Calculated properties

higher manganese silicide Mn15Si26 by vdW-DF-cx -> spin contribution to the Mn magnetic moment 0.00 μ_B
PtAs2 [Pa-3] by rev-vdW-DF2 -> E_form -0.50 eV per atom; vs experiment: formation enthalpy = -176 kJ/mol (give or take 0.051, at 298 K, from decomposition pressures by torsion effusion)
calcite-type nickelous carbonate by revTPSS -> volume 9.0 Å^3/atom; vs experiment: volume = 9.05 Å³/atom (diffraction)
Ag6Mo10O33 [P-1] by RPBE (remark: it relaxed far from the starting structure) -> ε_inf 3.33
α-bismuth sesquioxide [P2_1/c, No. 14] by B3LYP -> theoretical direct gap E_g^dir 4.12 eV; vs experiment: Bi2O3 (β, tetragonal, P-421c): band gap = 2.58 eV
tetragonal copper indium ditelluride (CuInTe2) [I-42d, No. 122] by HSEsol -> c33 71.5 GPa, c44 30.9 GPa, c66 31.4 GPa
tetragonal Li2TiGeO5 [P4/nmm, No. 129] by DFT (PBE) -> a-axis lattice constant 6.653 angstrom, unit-cell parameter c 4.537 angstrom; vs experiment: a = 6.611, c = 4.437 Å (X-ray powder diffraction)
ilmenite-type manganese metatitanate by BEEF-vdW (remark: without LO-TO splitting) -> highest-frequency Γ mode without LO–TO splitting 632 cm-1; vs experiment: highest zone-centre phonon = 684 cm⁻¹ (ilmenite, ceramic, 300 K, Raman spectroscopy)
monoclinic Ba2ZnV2O8 [P2_1/c, No. 14], on the r2SCAN structure by LC-ωPBE -> theoretical band gap E_g 10.72 eV
FePS3 [C2/m] by r²SCAN0 -> spin contribution to the Fe magnetic moment 3.63 μ_B; vs experiment: ordered moment = 4.52 μB (monoclinic layered, single crystal, for Fe, 2 K, single-crystal neutron diffraction)
orthorhombic palladium diselenide by vdW-DF3-opt2 (remark: without LO-TO splitting) -> highest-frequency Γ mode without LO–TO splitting 197 cm-1; vs experiment: highest zone-centre phonon = 271.5 cm⁻¹ (orthorhombic puckered pentagonal layered, 300 K, Raman)
rutile germanium(IV) oxide [P4_2/mnm, No. 136] by vdW-DF3-opt2, Reuss's bound, as under hydrostatic pressure -> compression modulus 215 GPa; vs experiment: bulk modulus = 259 GPa (single crystal, ultrasonics)